Calculated properties

PET-OMat-S (machine-learned potential) run on NiFeP4 (P2/m, no. 10) finished: volume = 13.1 Å³ per atom
DFT (PBE) run on Al8Ni3CoFe4 (Pm-3m, no. 221) finished: calculated band gap = 0.00 eV
DFT (r2SCAN) run on NiCo (P-6m2, no. 187) finished: density of states within about 0.2 eV of the Fermi level = 0.918 states/eV per atom, mean Fermi velocity = 3.566 10⁵ m/s, spin polarisation near the Fermi level = -71.95 %, largest spin moment on one atom = 1.899 μB [observed: NiCo (alloy, Fm-3m): ordered moment 1.8 μB (for Co, neutron diffuse scattering)]
revTPSS run on HfTa2C3 (P-3m1) finished: density of states within about 0.4 eV of the Fermi level = 0.284 states/eV per atom
DFT (PBEsol) run on HfCo2Si2 (I4/mmm, no. 139) finished: volume = 13.0 Å³ per atom
DFT (PBEsol) run on SiGe7 (P-43m) finished: shear modulus (Hill average) = 51.28 GPa, Young's modulus (Hill average) = 124.2 GPa, energy of mixing from Si and Ge in the Fd-3m structure = 5.595 meV/atom, Poisson's ratio (Hill average) = 0.211, Vickers hardness (empirical estimate) = 7.743 GPa, longitudinal speed of sound in a polycrystal = 5.305 km/s
PBE+D3(BJ) run on GaAlAsSb (P3m1), (11-20) surface, 8.4 Å film finished: ionization potential = 4.92 eV
DFT (PBE) run on PdPtMgCa2 (Imm2, no. 44), (100) surface plane, 4.3 Å film finished: density of states within about 0.2 eV of the Fermi level = 0.448 states/eV per atom